{"compound": "lead chloride (PbCl₂)", "space_group": "P6₃mc, #186", "method": "rVV10", "cell volume per atom [A^3/atom]": 28.9, "observed": "PbCl2 (Pnma): volume = 25.91 Å³/atom (diffraction)"}
{"compound": "lead chromium oxide (Pb₂CrO₄)", "space_group": "I4₁/acd, #142", "method": "PBE+U", "cell volume per atom [A^3/atom]": 14.3}
{"compound": "cubic SeZn", "method": "DFT-PBEsol", "cell volume per atom [A^3/atom]": 22.4, "observed": "volume = 22.55 Å³/atom (diffraction)"}
{"compound": "intermetallic NbRu", "space_group": "P4/mmm, #123", "method": "DFT (LDA)", "cell volume per atom [A^3/atom]": 15.1, "observed": "volume = 15.21 Å³/atom (diffraction)"}
{"compound": "cesium gold selenide (Cs₃AuSe)", "space_group": "P6₃/mmc, #194", "method": "DFT (r2SCAN)", "cell volume per atom [A^3/atom]": 55.4}
{"compound": "Sr2NiWO6", "space_group": "P4/mbm", "method": "DFT-PBEsol", "cell volume per atom [A^3/atom]": 12.0, "observed": "Sr2NiWO6 (I4/m): volume = 12.22 Å³/atom (diffraction)"}
{"compound": "delta′-Ti2N", "space_group": "I41/amd", "system": "-1% biaxial strain in the (001) plane", "method": "DFT-PBEsol", "cell volume per atom [A^3/atom]": 12.2, "observed": "unstrained Ti2N (I41/amd): volume = 12.58 Å³/atom (diffraction)"}
{"compound": "Zn2SnGeO6", "space_group": "R3", "system": "+3% uniaxial strain along [0001]", "method": "rigid-ion Morse (force field)", "cell volume per atom [A^3/atom]": 10.4}
{"compound": "Ge₂Sc₂Te₅", "space_group": "P3m1, #156", "system": "P3m1 configuration, 36% heteroatomic pairs", "method": "rev-vdW-DF2", "cell volume per atom [A^3/atom]": 28.7}
{"compound": "intermetallic Fe₆CoPd₅", "space_group": "P4/mmm, #123", "method": "DFT-PBEsol", "cell volume per atom [A^3/atom]": 12.8}
{"compound": "GeSi2O6", "space_group": "C222", "system": "at 9 GPa", "method": "PET-OMat-S (machine-learned potential)", "cell volume per atom [A^3/atom]": 13.8}
{"compound": "tantalum hafnium niobium germanide (TaHf₂NbGe₄)", "space_group": "Pmmm, #47", "system": "biaxial ε_∥ = +1.2%, (001) plane", "method": "PBE+D3(BJ)", "cell volume per atom [A^3/atom]": 17.5}
{"compound": "Pt3Al", "space_group": "Pm-3m", "system": "+0.8% biaxial strain in the (001) plane", "method": "MEAM (force field)", "cell volume per atom [A^3/atom]": 14.6}
{"compound": "Ga2ScAlO6", "space_group": "R3", "method": "SevenNet-0 (machine-learned potential)", "cell volume per atom [A^3/atom]": 10.2}
{"compound": "SiPd", "space_group": "I-4m2", "method": "DFT-PBEsol", "cell volume per atom [A^3/atom]": 15.2, "observed": "SiPd (Pnma): volume = 14.65 Å³/atom (diffraction)"}
{"compound": "niobium vanadium nitride (NbVN₂)", "space_group": "Pmm2, #25", "method": "DFT (r2SCAN)", "cell volume per atom [A^3/atom]": 9.7}
{"compound": "GePd₂Si", "space_group": "P2₁, #4", "method": "r2SCAN+rVV10", "cell volume per atom [A^3/atom]": 15.3}
{"compound": "AlAs₂B", "space_group": "I2₁2₁2₁, #24", "system": "ε_[001] = -3%, uniaxial", "method": "DFT (r2SCAN)", "cell volume per atom [A^3/atom]": 17.7}
{"compound": "corundum-type O₃Ti₂", "method": "MACE-MPA-0 (machine-learned potential)", "cell volume per atom [A^3/atom]": 10.6, "observed": "volume = 10.53 Å³/atom (diffraction)"}
{"compound": "zirconium titanium vanadium silicide (ZrTi₂VSi₄)", "space_group": "Pmm2, #25", "method": "PET-MAD-S 1.6 (machine-learned potential)", "cell volume per atom [A^3/atom]": 15.3}
{"compound": "TaTiIr4", "space_group": "F-43m", "method": "PET-MAD-S 1.6 (machine-learned potential)", "cell volume per atom [A^3/atom]": 15.9}
{"compound": "titanium nitride (Ti₈N₅)", "space_group": "P4̄m2, #115", "method": "DFT-PBEsol", "cell volume per atom [A^3/atom]": 11.3}
{"compound": "GeO₈SiZr₂", "space_group": "R3m, #160", "method": "rigid-ion Morse (force field)", "cell volume per atom [A^3/atom]": 25.5}
{"compound": "tungsten molybdenum nitride (W₅Mo₂N₇)", "space_group": "P6̄m2, #187", "system": "ε_[0001] = +1%, uniaxial", "method": "PET-OMat-S (machine-learned potential)", "cell volume per atom [A^3/atom]": 10.4}